First-principles data

When Ca$_{2}$ZnO$_{2}$Cl$_{2}$ [I4/mmm, No. 139] is calculated with PBEsol (remark: without LO-TO splitting), the maximum zone-center phonon frequency (no LO-TO splitting) is 597 1/cm.
Experimentally, unstrained CuInO2 (3-layer polytype, R-3m) has a highest zone-centre phonon of 678 cm⁻¹ (powder, Raman). When 2H-CuInO2 [P63/mmc] (-1.2% biaxial strain in the (0001) plane) is calculated with MACE-MPA-0 (machine-learned potential) (remark: without LO-TO splitting), the maximum zone-center phonon frequency (no LO-TO splitting) is 641 1/cm.